Computed values

ordered InSe0.5S0.5, 2D sheet, +1% in-plane uniaxial strain perpendicular to the shortest lattice vector; PBEsol+D3; calculated smallest direct gap 1.865 eV
O6Si2Sn (space group C2), uniaxial strain ε = -3% along [100]; hybrid DFT (HSE06); calculated smallest direct gap 5.452 eV
Al2BN4Sc (space group P3m1); hybrid DFT (HSE06); calculated smallest direct gap 3.492 eV
AgS2Y (space group R-3m); HSE06@PBE; calculated smallest direct gap 3.356 eV
Hf2O8SiZr (space group I-4m2), +1.5% (001) biaxial strain; hybrid DFT (HSE06); calculated smallest direct gap 6.043 eV
CaGaHSn (space group P3m1); hybrid DFT (HSE06); calculated smallest direct gap 1.413 eV
BaSn3O4, sheet, on the lattice of PbSn3O4; DFT (PBE); calculated smallest direct gap 1.746 eV
LuO3Y (space group P3m1), +1% (0001) biaxial strain; SCAN; calculated smallest direct gap 4.992 eV
As2O7Zn2 (space group C2/m), +1% (010) biaxial strain; DFT (PBEsol); calculated smallest direct gap 2.205 eV
ordered Ga0.5Al0.5As (space group P3m1); GW (G0W0@PBE); calculated smallest direct gap 1.489 eV
ordered Mg0.5Cd0.5Te (space group P3m1), strained +4.5% in shear between [1-100] and [0001]; DFT (LDA); calculated smallest direct gap 1.223 eV
La2LuO6Y (space group P3m1); PW91; calculated smallest direct gap 3.518 eV
ordered BeSe0.75S0.25 (space group P-43m), -3% (111) biaxial strain; HSE06@PBE; calculated smallest direct gap 3.182 eV
InGa2P3 (space group P3m1), at 1.5 GPa; DFT (PBE); calculated smallest direct gap 0.915 eV
zinc-blende Si0.5Ge0.5; DFT (LDA); calculated smallest direct gap 1.629 eV
tetragonal HfO2; GW (G0W0@PBE); calculated smallest direct gap 6.228 eV [experimental value: HfO2 (monoclinic, P21/c): smallest direct gap 5.61 eV (powder, 300 K, diffuse reflectance)]
LaLuO3 (space group P3m1), -1.6% (0001) biaxial strain; GW (G0W0@PBE) (remark: doubtful: the result may have an error that comes from the set-up or the analysis); calculated smallest direct gap 4.944 eV [experimental value: LaLuO3 (Pnma): optical gap 5.6 eV (at an unstated temperature, on a single crystal)]
Li2AgAl3O6 (space group C2/m); DFT (r2SCAN); calculated smallest direct gap 3.375 eV
HfSi5N8 (space group Pm); HSE06@PBE; calculated smallest direct gap 4.516 eV
GaO3Y (space group P6_3/mmc); PBE0@PBE; calculated smallest direct gap 5.083 eV
AlOCl (space group Pmmn), -1% uniaxial strain along [100]; HSE06@PBE; calculated smallest direct gap 7.427 eV
GeHfN8Si3Sn (space group Pm), P = 6 GPa; HSE06@PBE; calculated smallest direct gap 3.332 eV
Ag2HIO (space group Pnma); PBE+D3(BJ); calculated smallest direct gap 1.485 eV
N4Sn3 (space group I-43d); DFT (r2SCAN); calculated smallest direct gap 0.554 eV [experimental value: N4Sn3 (γ, spinel, Fd-3m): band gap 1.55 eV]